DFT results

Task: estimate the DFT-r2SCAN result for Mg replacing vanadium in corundum-type V₂O₃ [R3̄c] (1 in 16).
Answer: lattice parameter along the a axis 4.971 Å, unit cell dimension c 13.97 Å, mean distance between the dopant and its 6 nearest neighbours 2.084 Å and change in average atomic volume -0.417 %

Q: What does r2SCAN+rVV10 give for P replacing S (next to 3 Bi) in Ge₂Bi₂S₂Te₃ [R3m] (1 in 8) (remark: doubtful)?
A: The net spin magnetisation per cell is 0.488 μ_B and the largest atomic spin magnetic moment is 0.076 μ_B.

Q: What does DFT (LDA) give for Mo replacing Al in Rh2O3(II)-type Al₂O₃ (12.5% Mo)?
A: The net spin magnetisation per cell is 3 μ_B.

Q: What does r2SCAN+D3(BJ) give for the (100) surface plane of BiGaO₃ (bismuth gallium oxide) [Pnma] (8.4 Å film)?
A: The E_surf is 1.08 J/m^2.

Task: estimate the rev-vdW-DF2 result for a neutral Se antisite on the Ge site (site 6 of 6) in Ge₆SSe₄Te [P3m1] (48-atom cell, from the pure elements) (remark: doubtful: it includes the strain energy of another functional's geometry).
Answer: formation enthalpy 2.03 eV

Q: What does DFT-PBEsol give for CaFeO₂Cl [C2/m]?
A: The volume per atom is 15.6 Å3/atom.
In the lab, it shows a volume of 16.21 Å³/atom (diffraction).

Q: What does DFT-HSE06 give for the (100) surface plane of CaPtH₄ (calcium platinum hydride) [Immm] (11.6 Å film)?
A: The theoretical band gap is 2.28 eV.

Q: What does DFT-PBEsol give for RbKN₆ (rubidium potassium nitride) [I422]?
A: The volume per atom is 17.3 Å3/atom.

Q: What does DFT-PBEsol give for H replacing O in 2H-YCuO₂ [P6₃/mmc] (1 in 16)?
A: The substitution energy E_sub is 5.32 eV.

Q: What does r2SCAN+D3(BJ)-ATM give for intermetallic TiV₅ [Cmmm]?
A: The volume per atom is 13.7 Å3/atom.

Q: What does DFT-r2SCAN give for Zn substituting for Al (site 1 of 3) in Pd13Al9 [P-3m1] (1 in 18)?
A: The lattice parameter along the a axis is 8.360 Å, the unit cell dimension c is 5.403 Å, the mean distance between the dopant and its 8 nearest neighbours is 2.652 Å and the change in average atomic volume is -0.002 %.

Task: estimate the r2SCAN+D3(BJ) result for the neutral La self-interstitial in intermetallic La₂Ir [P3̄m1] (27-atom cell).
Answer: density of states N(E) averaged over approximately EF ± 0.4 eV 0.909 states/eV per atom

Task: estimate the DFT-HSE06 result for intermetallic La₆RuSn₂ [P6̄2m] (remark: doubtful: it includes the strain energy of another functional's geometry).
Answer: E_f -0.59 eV per atom

Q: What does DFT-r2SCAN give for a thin film exposing the (110) face of intermetallic TiRh₈ (about 11 Å thick ({100} on the underlying cubic axes), with Ru for the outermost Rh)?
A: The work function is 4.81 eV.

Q: What does r2SCAN+SOC give for the (10-10) surface of Pd6Sb2P [P-62m] (18.0 Å film)?
A: The density of states N(E) averaged over approximately EF ± 0.2 eV is 0.441 states/eV per atom.

Q: What does rVV10 give for Pt₅Se₇Te₃ [Cm]?
A: The E_f is -0.34 eV per atom.

Task: estimate the DFT-r2SCAN result for AgMnSnSe4 [Imma].
Answer: density of states N(E) averaged over approximately EF ± 0.4 eV 0.300 states/eV per atom, spin polarization near the Fermi level 69.15 % and largest atomic spin magnetic moment 4.077 μ_B

Task: estimate the HISS result for YCu3Ga2 [Cmmm].
Answer: density of states N(E) averaged over approximately EF ± 0.4 eV 0.285 states/eV per atom

Q: What does DFT-r2SCAN give for Ag replacing In in intermetallic RuIn₂ [P4/mmm] (1 in 16)?
A: The substitution energy E_sub is 0.85 eV.

Q: What does DFT-PBEsol give for intermetallic Co₄PdNi [Amm2]?
A: The longitudinal wave speed cL in a polycrystal is 6.053 km/s, the aggregate shear-wave velocity VS is 3.178 km/s and the ΘD (elastic) is 473.0 K.

Task: estimate the DFT-HSE06 result for Be₄Zn₃CdS₂Te₆ [Fmm2].
Answer: volume per atom 23.9 Å3/atom

Q: What does DFT-r2SCAN give for SiGeC3 [Cm]?
A: The theoretical band gap is 0.55 eV.

Task: estimate the sX-LDA result for the (111) vacancy-ordered double perovskite Rb₂ZrCl₆ surface (17.5 Å film).
Answer: IP 7.89 eV

Task: estimate the DFT-r2SCAN result for the (100) intermetallic Cr₄Fe₅ surface [I4/mmm] (8.3 Å film) (remark: doubtful: the cells may be in different spin or electronic states, so their differences needn't come from the stated change).
Answer: E_surf 2.00 J/m^2

Task: estimate the PET-OMat-S (machine-learned potential) result for Ag9Cu9Al16In2 [Cm] (far pair).
Answer: pair interaction energy (negative = attractive) -0.095 eV

Q: What does DFT-HSE06 give for a neutral missing Se atom (site 4 of 4) in Ge₈S₃Se₄Te [Pm] (32-atom cell)?
A: The theoretical largest spacing between adjacent energy levels near the Fermi level is 0.733 eV and the theoretical E_LUMO − E_HOMO is 0.733 eV.

Task: estimate the DFT-HSE06 result for Ta replacing vanadium in VW₂GeSi₅ [I4mm] (1 in 4).
Answer: density of states N(E) averaged over approximately EF ± 0.4 eV 0.186 states/eV per atom

Task: estimate the PET-OMAD-S (machine-learned potential) result for S substituting for P (next to 1 Ga and 3 In) in In5Ga2P2As5 [Cm] (1 in 6).
Answer: substitution energy E_sub -0.49 eV

Q: What does DFT-PBEsol give for Hg₂Zn₃CdS₂Se₄ [P1] (remark: doubtful: it relaxed to a cell whose proportions differ from the given one's by over 8%)?
A: The E_f is -0.52 eV per atom.

Q: What does DFT-HSE06 give for Bi substituting for Te (site 6 of 7) in W2Mo2STe7 [P1] (1 in 14)?
A: The theoretical E_LUMO − E_HOMO is 0.000 eV.

Q: What does MACE-MPA-0 (machine-learned potential) give for intermetallic Ti₂Co₃Pt₃ [R3̄m]?
A: The E_f is -0.57 eV per atom.

Task: estimate the mBEEF result for a neutral Nb antisite on the Pd site in intermetallic NbPd₂Al [P4/mmm] (32-atom cell, from the pure elements) (remark: doubtful: it includes the strain energy of another functional's geometry).
Answer: formation enthalpy 1.64 eV